DFT results

In experiments on Pt (Fm-3m), the volume is 15.09 Å³/atom (diffraction). Pt (space group Fm-3m) was studied in rSCAN, where its average volume per atom equals 15.3 Å3/atom.

Within DFT-PBEsol, rock-salt AgF (space group Fm-3m, No. 225) is found to have an average electron speed at the Fermi level of 2.137 10⁵ m/s.

NaLiAg2Te2 (space group P-3m1) was studied in DFT (LDA), where its hole eff. mass (directional harmonic avg.) equals 0.148 m0.

Within PBE0@PBE, Bi3 Sb1 Se1 Te5 (space group Pm, No. 6) is found to have a computed lowest direct bandgap of 1.047 eV.